Computed values

- Ti₂ZrGeO₈ (P2), -1.5% [010] uniaxial strain: DFT-LDA m_e* 0.92 m_e
- In₂PAs (P-4m2), +2% [001] uniaxial strain: GGA-PBE minimum optical phonon frequency ω_min at the Γ point (imaginary modes negative) 58.86 cm⁻¹
- Al₂NP (P3m1): GGA-PBE ΔH_f -0.72 eV per atom
- Sc₃PS₇ (R3m), under 4 GPa: GGA-PBE volume per atom 22.0 Å^3/atom
- GaLi₂ (Cmcm), biaxial ε_∥ = +0.5%, (010) plane: r²SCAN (remark: doubtful) b-axis lattice constant 9.301 Å, mean nearest-neighbour distance 2.630 Å, smallest first-neighbour distance of lithium 2.643 Å [lab value: GaLi2 (Cmcm): a = 4.562, b = 9.542, c = 4.364 Å (X-ray diffraction, on the paper's own axes)]
- In4TeSeS2 (Pm): GGA-PBEsol hole effective mass m_h* harmonically averaged over directions 0.359 m_e
- CdSnSSe (Pmm2): PW91 hole effective mass m_h* harmonically averaged over directions 0.714 m_e
- PtMoS₄ (P-6m2), +1.6% [11-20] uniaxial strain: PBE+D3(BJ) near-Fermi-level density of states (DOS, window half-width ≈ 0.2 eV) 0.530 states/eV per atom, E_strained − E_unstrained 1.405 meV atom⁻¹, uniaxial stress (tension positive) 1.740 GPa
- Ti3Fe3Sn2 (P-6m2): GGA-PBEsol near-Fermi-level density of states (DOS, window half-width ≈ 0.2 eV) 1.135 states/eV per atom, spin polarization P close to the Fermi level 4.43 %, highest spin magnetic moment among all atomic sites 1.986 μB
- ZrHf₂C₂N (P3m1), ε_biax = +2.4% in the (0001) plane, all other strains zero: RPBE calculated bandgap energy 0.00 eV
- SnGeHf₂O₈ (Cmm2), under 8 GPa: GGA-PBE longest Ge–neighbour distance in the first coordination sphere 1.931 Å, ΔV/V -3.620 %
- Ti₂SrBaO₆ (P4/mmm), ordered P4/mmm structure with 33% unlike-atom pairs: GGA-PBEsol calculated density 5.655 g/cm3, mean nearest-neighbour distance 2.121 Å
- Y₂O₂Se (P-3m1), -1% [0001] uniaxial strain: GGA-PBEsol hole effective mass m_h* harmonically averaged over directions 0.638 m_e, E_strained − E_unstrained 0.883 meV atom⁻¹, uniaxial stress (tension positive) -1.680 GPa
- GaS (R3m): GGA-PBE hole effective mass m_h* harmonically averaged over directions 0.397 m_e
- Mn₂CrTe₃ (C2/m): WC near-Fermi-level density of states (DOS, window half-width ≈ 0.4 eV) 1.022 states/eV per atom, spin polarization P close to the Fermi level -4.36 %, highest spin magnetic moment among all atomic sites 3.732 μB
- Sn₂ZrHfTe₈, 2D form, -1.5% in-plane biaxial strain: GGA-PBEsol near-Fermi-level density of states (DOS, window half-width ≈ 0.2 eV) 0.423 states/eV per atom, E_strained − E_unstrained 4.447 meV atom⁻¹, mean normal membrane stress (tension positive) -0.936 N/m
- sulphotsumoite (Bi₃Te₂S), biaxial ε_∥ = -2.4%, (0001) plane: PET-MAD-S 1.6+D3(BJ) (machine-learned potential) E_strained − E_unstrained 6.484 meV atom⁻¹, average in-plane stress (tensile positive) -1.383 GPa
- MoW₂O₉ (Cmmm): GGA-PBE volume per atom 15.2 Å^3/atom
- ZnO (P4/nmm): PBE+D3(BJ) calculated density 5.025 g/cm3, mean nearest-neighbour distance 2.010 Å, lattice parameter along the a axis 3.976 Å, lattice constant c 3.402 Å, average nearest-neighbor distance at the 4-coordinate Zn site 2.010 Å [lab value: ZnO (phase not stated): density = 5.68 g/cm³ (single crystal, hexagonal, class 6mm)]
- SnGe₆C (P3m1), +1% [0001] uniaxial strain: GFN1-xTB (tight binding) volume per atom 21.9 Å^3/atom
- Ta₂O₅ (Cmmm), ε_biax = +1.6% in the (001) plane, all other strains zero: DFT-LDA (remark: doubtful) m_e* 0.39 m_e
- Au₂In₃Ag₃ (Pmm2), under 4 GPa: GGA-PBE volume per atom 19.2 Å^3/atom
- half-Heusler LaPtBi (F-43m): GGA-PBEsol volume per atom 26.9 Å^3/atom
- HfPbCl₆ (Pmma): rVV10 volume per atom 27.7 Å^3/atom